{"compound": "TiAgF₆", "space_group": "P1̄, #2", "system": "neutral Ag self-interstitial, 32-atom cell", "method": "DFT (PBEsol)", "net spin moment of the cell [μB]": 3, "largest spin moment on one atom [μB]": 0.512}
{"compound": "Li₂SrAg₂P₂", "space_group": "R3̄m, #166", "system": "(101̄1) surface plane, 3.7 Å film", "method": "PET-MAD-S 1.6 (machine-learned potential)", "surface energy [J/m2]": 1.01}
{"compound": "WPd₂", "space_group": "Immm, #71", "system": "(100) surface plane, 6.9 Å film", "method": "rMS-RPBEl", "remark": "doubtful: it includes the strain energy of another functional's geometry", "surface energy [J/m2]": 2.56}
{"compound": "ordered Ti₂Si₀.₅Ge₀.₅WC₄", "space_group": "Cm, #8", "method": "DFT (r2SCAN)", "volume [Å³/atom]": 12.5}
{"compound": "MgHg₂SSe₂", "space_group": "Cmc2₁, #36", "system": "(010) surface plane, 10.9 Å film", "method": "optB86b-vdW", "computed band gap [eV]": 0.99}
{"compound": "Sc₂S₃", "space_group": "Fddd, #70", "system": "(010) surface plane, 5.1 Å film", "method": "vdW-DF3-opt1", "ionization energy [eV]": 5.92}
{"compound": "TiNbMn₄", "space_group": "P3̄m1, #164", "method": "MACE-MPA-0 (machine-learned potential)", "bulk modulus [GPa]": 181}
{"compound": "Ga₃Al₂N₂Sb₃", "space_group": "Cm, #8", "method": "DFT (r2SCAN)", "density of states within about 0.4 eV of the Fermi level [states/eV per atom]": 0.121}
{"compound": "RhPt", "space_group": "I41/amd", "system": "(110) surface, 6.8 Å film", "method": "DFT (r2SCAN)", "work function [eV]": 4.75}
{"compound": "Pb8S3SeTe4", "space_group": "R-3m", "system": "neutral Se-on-Pb antisite (next to 3 S and 3 Te), 32-atom cell, from the pure elements", "method": "DFT (PBEsol)", "defect formation energy [eV]": 1.92}
{"compound": "NaNiO₂", "space_group": "P2₁/c, #14", "experiment": "NaNiO2 (C2/m): volume 9.98 Å³/atom (diffraction)", "method": "r2SCAN+rVV10", "volume [Å³/atom]": 9.7}
{"compound": "Y2Ga3Al3", "space_group": "R-3m", "system": "neutral Y-on-Ga antisite, 32-atom cell", "method": "r2SCAN+SOC", "density of states within about 0.4 eV of the Fermi level [states/eV per atom]": 0.351}